Computed values

Sb₄S₅ (P2₁) (at a pressure of 2 GPa) was studied in SCAN, where its calculated band gap equals 1.22 eV.

La₂SeO₅ (Aem2) (at a pressure of 2 GPa) was studied in HSE, where its calculated band gap equals 4.77 eV.

TaIrRhAl (R3m) was studied in AM05 (remark: doubtful: it includes the strain energy of another functional's geometry), where its formation energy equals -0.65 eV/atom.

AgInSn (I4mm) was studied in LDA, where its volume equals 21.7 Å³/atom.

AlSi₅Mo₂Ru₄ (I4/mmm) was studied in r²SCAN+SOC, where its formation energy equals -0.49 eV/atom.

Within r²SCAN, YSc₂In₃Te₄S₂ (C2) is found to have a volume of 29.4 Å³/atom.

CdV2O6 (Amm2) was studied in GGA-PBEsol, where its lowest optical phonon at the zone centre (negative if imaginary) equals 43.81 cm⁻¹, its mean electronic relative permittivity equals 3.771 and its long-wavelength refractive index (mean over directions) equals 1.942.

Experimentally, PbSe (Fm-3m) has a band gap of 0.26 eV (295 K, optical absorption edge). rock-salt PbSe was studied in M11, where its calculated band gap equals 4.82 eV.

NiCu₂Pt (P4/mmm) was studied in r²SCAN, where its resistivity from phonons at 300 K (in the basal plane) equals 5.722 μΩ cm, its resistivity from phonons at 300 K (along c) equals 6.657 μΩ cm, its electron-phonon coupling constant λ equals 0.226 and its electrons' mean free path at 300 K equals 14.25 nm.

GaSnSb (P-3m1) was studied in HSE, where its lowest optical phonon at the zone centre (negative if imaginary) equals 34.04 cm⁻¹.

As measured, unstrained KF (Fm-3m) has a highest zone-centre phonon of 185.8 cm⁻¹. B1 KF ((111) biaxial strain, ε = +0.8%) was studied in r²SCAN (remark: without LO-TO splitting), where its highest zone-center phonon equals 194 cm-1.

Within HSE03, ZrVSn (I4/mmm) is found to have a density of states within about 0.4 eV of the Fermi level of 0.518 states/eV per atom.

Within MACE-MPA-0 (machine-learned potential), Sr₃CaHg₂Ge₂ (P-4m2) is found to have an elastic Debye temperature of 210.5 K.

Within GGA-PBEsol, ZnLaSn (P4/nmm) is found to have a resistivity times mean free path, ρλ (in the basal plane) of 17.02 10⁻¹⁶ Ω m², a resistivity times mean free path, ρλ (along c) of 29.48 10⁻¹⁶ Ω m², a Poisson's ratio (Hill average) of 0.302, a longitudinal speed of sound in a polycrystal of 3.792 km/s, a transverse speed of sound in a polycrystal of 2.019 km/s and an elastic Debye temperature of 229.4 K.

Within PET-OMAD-S (machine-learned potential), Al₃In₃P₄As₂ (P3m1) is found to have a shear modulus (Hill average) of 32.39 GPa, a Young's modulus (Hill average) of 83.91 GPa, an elastic constant C11 of 116.8 GPa, an elastic constant C12 of 46.66 GPa, an elastic constant C13 of 39.21 GPa and an elastic constant C33 of 131.5 GPa.

Within SevenNet-l3i5 (machine-learned potential), RuAgBi2O6 (R3) is found to have a volume of 14.8 Å³/atom.

Within WC, Ge₂C₃ (C2/m) is found to have a calculated band gap of 0.43 eV.

Within HSE, Sr₂SeH₂ (I4/mmm) is found to have a volume of 20.2 Å³/atom.

Within rVV10, Sn₂PbGeSe₈ (P2/m) is found to have a formation energy of -0.17 eV/atom.

Within GGA-PBEsol, MoPd₂ (I4/mmm) (in the TaPd₂ lattice) is found to have a resistivity times mean free path, ρλ (in the basal plane) of 23.83 10⁻¹⁶ Ω m² and a resistivity times mean free path, ρλ (along c) of 15.40 10⁻¹⁶ Ω m².

Within SCAN+rVV10, Fe3TiSi2 (P-3m1) is found to have a hole mass (harmonic mean over directions) of 0.564 m_e.

TiOs₂Ge (Fm-3m) was studied in MS-PBEl, where its formation energy equals -0.42 eV/atom.

Ca3AsF3 (P21/m) was studied in HSE, where its volume equals 21.7 Å³/atom.

In the lab, MgTe (P63mc) shows a band gap of 3.49 eV (β, wurtzite, direct). Within TASK, wurtzite MgTe (P63mc) is found to have a calculated smallest direct gap of 4.788 eV.

In2B2O4SeS (Cm) was studied in SevenNet-0 (machine-learned potential) (remark: without LO-TO splitting), where its highest zone-center phonon equals 1403 cm-1.

B₂S₃ (Cmc2₁) was studied in GGA-PBEsol, where its lowest optical phonon at the zone centre (negative if imaginary) equals 154.7 cm⁻¹, its mean electronic relative permittivity equals 7.545 and its long-wavelength refractive index (mean over directions) equals 2.747.

Rb₂RuClBr₅ (I4mm) (in the Cs₂RuClBr₅ lattice) was studied in r²SCAN, where its magnetic moment equals 0.22 μB/atom.

Cu3Ge (P63/mmc) was studied in r²SCAN, where its resistivity at 300 K equals 7.6 μΩ cm.

MnIrCoGe (F-43m) was studied in GGA-PBEsol, where its elastic constant C12 equals 207.7 GPa, its elastic constant C44 equals 109.5 GPa, its largest spin moment on one atom equals 3.292 μB, its Poisson's ratio (Hill average) equals 0.357, its longitudinal speed of sound in a polycrystal equals 5.197 km/s and its transverse speed of sound in a polycrystal equals 2.448 km/s.

MgHg₃RhNi (C2/m) (at a pressure of 12 GPa) was studied in MACE-MPA-0 (machine-learned potential), where its volume equals 18.5 Å³/atom.

Within PET-OMAD-S (machine-learned potential), Mg₂CdSe₃ (Cmc2₁) is found to have an energy of mixing from CdSe and MgSe in the P63mc structure of 2.994 meV/atom.

Within G0W0+BSE, SrCd₂F₆ (P-31m) is found to have a binding energy of the lowest direct exciton of 1.631 eV, an energy of the lowest bright exciton of 6.461 eV and a refractive index at 589 nm with excitons of 1.515.